Simulation summary

T′-La2PdO4 (I4/mmm)
functional: vdW-DF2
volume per atom: 16 Å³/atom
experiment: volume = 14.82 Å³/atom (diffraction)

Ga3HfN3Zr5 (Cm, #8)
functional: DFT-HSE06
volume per atom: 16 Å³/atom

AgCdLiSe3SiTe (P1, #1)
functional: optB88-vdW
volume per atom: 27 Å³/atom

Mg2O7V2 (C2/m, #12), -1.5% biaxial strain in the (100) plane
functional: r2SCAN+D3(BJ)
volume per atom: 12 Å³/atom
experiment: unstrained Mg2O7V2 (P-1): volume = 12.13 Å³/atom (diffraction)